Simulation summary

a Pourbaix diagram (r2SCAN+U, with tabulated energies of ions and oxides) predicts that Mn<sub>2</sub>ThO<sub>6</sub> in P-31m, #162 has a maximum fraction of atoms other than O and H dissolved or released as gas at pH 14 between 0.6 and 1.5 V of 67 %, a V(O-containing solid products)/V(parent) at maximum ΔG<sub>pbx</sub> over 0.6 to 1.5 V, pH 14 of 0.40 and a maximum aqueous decomposition free energy ΔG<sub>pbx</sub> between 0.6 and 1.5 V at pH 14 of 0.11 eV atom⁻¹.